Calculated properties

In4AlP4Bi (Imm2)
functional: PBEsol
compression modulus: 61 GPa

LuIn2GaO6 (P-6m2, No. 187)
functional: PET-OMat-S (machine-learned potential)
frequency of the lowest Γ-point optical mode (negative values denote imaginary frequencies): 61.22 cm^-1

BaCa5HfO8 (Immm, No. 71)
functional: LDA
cell volume per atom: 14.8 Å^3/atom

MnAl2 (P4/mmm, No. 123), fixed MnGa2 cell
functional: LDA
net spin moment: 0.17 μB/atom

KScO2 (P63/mmc)
functional: MVS
computed direct band gap: 5.046 eV

MnBeGeSiAs4 (I-4, No. 82)
functional: BEEF-vdW
computed band gap: 0.00 eV

La2RhGa (P4/mmm, No. 123)
functional: PET-OMat-S (machine-learned potential)
remark: without LO-TO splitting
top zone-centre optical mode: 117 cm^-1

HfTi4S4Se6 (P3m1, No. 156), uniaxial [1-100] strain of -3.6%
functional: HSE06+D3(BJ)
cell volume per atom: 19.5 Å^3/atom

CuInSn (P4_2/mmc, No. 131)
functional: PBEsol
frequency of the lowest Γ-point optical mode (negative values denote imaginary frequencies): 65.16 cm^-1
e-ph resistivity at room temperature (I ∥ ab): 7.245 μΩ cm
phonon-limited electrical resistivity ρ_c at room temperature: 8.029 μΩ cm
electron-phonon mass enhancement parameter λ: 0.389
mean free path of electrons at room temperature: 13.73 nm

Ba2ZrTiN4 (P4mm), +1.2% biaxial strain in the (001) plane
functional: LAK
energy difference ΔE with respect to the unstrained lattice: 3.169 meV/atom
half-trace of the in-plane stress tensor (compression negative): 2.487 GPa

Nb2Ni4Al3Ge3 (I4/mmm)
functional: LDA
density of states N(E) averaged over approximately E_F ± 0.4 eV: 0.382 states/eV per atom

EuFeGe3 (I4mm, No. 107)
functional: PBEsol
compression modulus: 98 GPa

ScCu2Al3 (P6/mmm, No. 191)
functional: HSE03
density of states N(E) averaged over approximately E_F ± 0.2 eV: 0.248 states/eV per atom

LaScCuSi2 (I-4m2, No. 119)
functional: r2SCAN
formation energy per atom: -0.65 eV atom⁻¹

ZrIrSb (F-43m, No. 216), biaxial ε_∥ = -3.6%, (001) plane
functional: PBEsol
computed direct band gap: 1.822 eV
expt.: unstrained ZrIrSb (F-43m): smallest direct gap 1.9 eV (powder, diffuse reflectance)

CGe2Si5 (I-42m, No. 121)
functional: PET-OMat-S+D3(BJ) (machine-learned potential)
frequency of the lowest Γ-point optical mode (negative values denote imaginary frequencies): 142.2 cm^-1